Simulation summary

We ran PW6B95-D3(BJ)//ωB97X-D3(BJ) on vapor-phase SiH4 addition to MoO2F2 producing MoO(SiH3)(OH)F2 (remark: not checked against measurements) and found that its enthalpy change from reactants to products at 298 K is 42.2 kJ mol⁻¹.
We ran CCSD(T)//ωB97X-D3(BJ) on gaseous Al(OSiH3) (name: (siloxo)aluminium) (remark: not checked against measurements) and found that its vertical ionization energy is 9.12 eV and its adiabatic IP is 8.92 eV.
When Zr on Si's site next to a vacancy of Si in α-quartz SiO2 in P3221 (charge 0) is calculated with r²SCAN (remark: such values missed their lab check), the O 1s BE(defective) − BE(pristine), initial state only, single atom, higher-valued of 2 kinds of site at 3.1 Å from the defect centre is -0.55 eV, the ΔE_B(Si 2p) w.r.t. perfect bulk (initial-state approx., 1 atom, 3.2 Å from defect center) is 0.62 eV, the silicon 2p initial-state core-level shift (CLS) in binding energy with respect to the pristine crystal, for the one atom with the lower value among 2 inequivalent types 3.4 Å from the center of the defect is -0.55 eV, the Si 2p BE(defective) − BE(pristine), initial state only, single atom, higher-valued of 2 kinds of site at 3.4 Å from the defect centre is 0.50 eV, the oxygen 1s initial-state core-level shift (CLS) in binding energy with respect to the pristine crystal, for the one atom with the lower value among 2 inequivalent types 3.6 Å from the center of the defect is 0.19 eV and the O 1s BE(defective) − BE(pristine), initial state only, single atom, higher-valued of 2 kinds of site at 3.6 Å from the defect centre is 0.36 eV.
When the In–O bond-breaking reaction between OH⁻ and In(OH)2(H2O)-OSi(OH)3 (indium silicate in the cluster approximation) under aqueous conditions (hydrolysis in 1 M etchant with 3 extra explicit solvent waters) is calculated with ωB97M-V/SMD//B3LYP-D4 (remark: this method missed its lab check; the metal has fewer neighbors than in many solids, so may react far more easily than its film; the metal may hold too few waters; ωB97M-V's barriers on metals are below measured ones; forms with a further bridge, which can be much lower, were left out), the gas-phase electronic energy component of the Gibbs free energy of activation at 25 °C is 30.6 kJ mol⁻¹, the implicit solvation term in ΔG‡ (25 °C) is 0.7 kJ mol⁻¹, the zero-point vibrational energy (ZPVE) contribution to the Gibbs energy of activation at 25 °C is -5.8 kJ mol⁻¹, the thermal contribution to the activation enthalpy (excluding zero-point energy) at 25 °C is -0.2 kJ mol⁻¹ and the entropic barrier −TΔS‡ at 25 °C is -1.0 kJ mol⁻¹.
When the loss of one H atom from adsorbed CH3C(C)C to the Ru(10-15) surface, leaving CH2C(C)C* and H* is calculated with RPBE//rev-vdW-DF2, the barrier height from the adsorbed reactant to the transition state is 0.73 eV.
We ran ωB97M-V//ωB97X-D3(BJ) on the gas-phase ion-pair formation e⁻ + ReO2(NMe2) → ReO(NMe2)⁺ + O⁻ + e⁻ (remark: not checked against measurements) and found that its E_th (thermochemical, 0 K) is 13.12 eV.
We ran HISS on a N vacancy (V_{N}) in beta-silicon nitride (N site surrounded by 3 Si atoms averaging 1.73 Å away, m_tot(q = +1) = 0 μB, m_tot(q = 0) = 1 μB) (remark: from an extrapolated curve; such barriers missed their lab check, and real ones can be far lower) and found that its E_b,n (classical, CC diagram, q = +1 before capture) is 0.83 eV.
We ran r2SCAN+rVV10//rev-vdW-DF2 on the reaction Mo(CH3NCH2)(N(CH3)2)3* → Mo(N(CH3)2)3* + CH3NCH2* on Mo(321) (remark: this method puts whole depositions too far uphill) and found that its reaction energy relative to isolated adsorbed species, without coadsorbate interactions is -1.95 eV.
When interstitial Co in organosilicate glass (SiCOH) with a CH3/Si ratio of 2/3 (charge state -1, averaged over the lowest-energy site in each cell) is calculated with r²SCAN (remark: the glass is a bond-switching model), the net Bader charge of Co is 0.35 e and the net spin magnetization is 2 Bohr magnetons.
We ran B2GP-PLYP-D3(BJ)//ωB97X-D3(BJ) on the gas-phase dissociative ionization e⁻ + SnMe2(CF3) → SnMe2⁺ + CF3 + 2 e⁻ (remark: not checked against measurements) and found that its E_th (thermochemical, 0 K) is 9.30 eV.
When IrCl(NH2)⁺ → NH2⁺ + IrCl (gas phase) is calculated with ωB97M-V//ωB97X-D3(BJ) (remark: not checked against measurements), the dissociation energy at 0 K is 5.67 eV.
When the reaction CF3COOH → O2CCF3* + H* on OH-terminated amorphous HfO2 (6.7 OH nm⁻²) (surface cell area 1.19 nm²) is calculated with r2SCAN+rVV10 (remark: not checked against measurements; one patch of a glass that a learned potential made; other bonds change too), the reaction energy with the products still adsorbed, referenced to the separated reactants is -1.82 eV.
When interstitial Ru diffusion in sinoite (disilicon dinitride oxide) (path: the lowest for long-range travel along one line, charge +1) is calculated with HSE06 (remark: a rival form or path lies close; the supercell may bias an open shell's anisotropy; not checked against measurements), the minimum eigenvalue of ΔP_ij = P_ij(saddle) − ⟨P_ij(ground state)⟩, averaged over orientations, P being the elastic dipole tensor (positive for expansion) is 1.8 eV, the intermediate principal value of the saddle-point elastic dipole tensor relative to the orientation-averaged ground state (positive = expansive) is 3.5 eV and the max. principal value of the migration dipole tensor, transition state minus orientational average of the ground state (> 0 for expansion) is 9.4 eV.
We ran r2SCAN+rVV10//rev-vdW-DF2 on the reaction Ti(NH2)(Cp)* + H* → Ti(NH2)* + CpH* on N/Ti-terminated TiN(100) (remark: the same calculation in rev-vdW-DF2 missed its lab check; a lower minimum lies just before the saddle; only an estimate, as no saddle converged) and found that its barrier height from the separately adsorbed reactants is 2.56 eV.
When tetragonal (P42/nmc) ZrO2 with Sc on 6.25% of the cation sites and Nb on 6.25% of the cation sites (stress-free, one quasi-random Zr28Sc2Nb2O64 cell) is calculated with r2SCAN+rVV10, the average QTAIM atomic charge of Sc is 2.14 e, the average QTAIM atomic charge of Zr is 2.70 e, the average QTAIM atomic charge of Nb is 2.85 e and the average QTAIM atomic charge of O is -1.34 e.
When a freestanding 0.73-nm-thick (110)-oriented thin film of cubic Ag (silver) in Fm-3m (5 monolayers, 300 K, transport along [001]) is calculated with PBEsol on rescaled r2SCAN geometries (remark: not checked against measurements), the ballistic conductance per unit width is 7.54 G₀/nm, the Sharvin conductance per unit area is 0.816 ×10¹⁵ S/m², the specific ballistic conductance (G/A) divided by its bulk value is 0.937 and the ratio of electrical conductivity to that of the bulk for a common constant relaxation time is 0.791.
When substitutional Sc on the Al site at the 180° domain wall lying in the (21-30) plane of wurtzite AlN (IDB* inversion boundary, one kink per 2½ unit cells, kink-migration step, biaxial strain of -2% ⊥ P, defect charge q = 0, one defect per 81 Å² of boundary) is calculated with LDA on r2SCAN+rVV10 geometries (remark: not checked against measurements), the E_b to the domain wall (positive if attractive) is 0.031 eV and the abs(ΔE) between the two domains is 0.000 eV.
When tetragonal BaCu6As2 in P4/mmm (relaxed using the r2SCAN functional) is calculated with HSE06, the average Fermi velocity is 9.32 ×10⁵ m/s.
We ran r²SCAN on a Ga atom (neighbours O at 1.81, 1.87 and 1.89 Å; nearest metal In at 2.93 Å; 2.34 Å from the defect) with the most spin in its sphere at an O vacancy holding one H (charge 0; as H on metal; the missing O was bonded to 1 In, 1 Ga and 2 Zn; nearest metals Zn at 1.7 Å, In at 2.1 Å, Ga at 2.3 Å, Zn at 2.4 Å and In at 3.4 Å) in InGaZnO4 quenched into the amorphous state at 270 K ps⁻¹ (remark: a learned potential made the glass; it may ionize in a larger cell; this form is never the stable one in HSE06) and found that its N_s↑ − N_s↓ in the atom's PAW sphere is 0.075 electrons, its l = 1 projected spin population in the atom's PAW augmentation sphere is 0.081 electrons and its d spin density integrated over the atom's PAW sphere is 0.013 electrons.
We ran rev-vdW-DF2 on the NCCN adsorbate on Rh(111) and found that its Bader charge on the adsorbate (net) is -0.66 e, its adsorbate-induced work function change, one adsorbate per 1.01 nm² is 0.73 eV and its highest unscaled harmonic adsorbate frequency ω_max is 2189 cm-1.
We ran ωB97X-D3(BJ) on gaseous SiF(NCO)⁻ (doublet, anion of: fluoro(isocyanato)silicon) and found that its silicon–fluorine distance is 1.682 Å, its silicon–nitrogen distance is 1.836 Å and its angle subtended at Si by F and N is 96 deg.
We ran r²SCAN on tetragonal Pd5HgSe in P4/mmm and found that its lattice constant a is 4.041 Å and its c-axis lattice parameter is 7.108 Å. Measurements on it find a = 4.013, c = 7.039 Å (powder XRD).
When the gas-phase dissociative electron attachment e⁻ + SiMe2(iPr) → SiMe2 + iPr⁻ is calculated with PBE0-D3(BJ)//ωB97X-D3(BJ) (remark: not checked against measurements), the E_th (thermochemical, 0 K) is 2.85 eV.
We ran HSE06 on Ca on Ga's site in beta-Ga2O3 in C2/m (in its lowest form at each charge) (remark: the supercell may bias an open shell's anisotropy; not checked against measurements) and found that its lowest principal elastic dipole moment at charge +1 and E_F = E_v (positive sign: defect expands the lattice) is 8.4 eV, its intermediate principal value of the force dipole tensor (elastic dipole, positive for dilation of the crystal) in the +1 charge state, E_F at the valence band top is 17.4 eV and its highest principal component of the elastic dipole tensor, P_max (charge state +1, Fermi level at the valence band maximum, positive for expansion of the host) is 19.5 eV.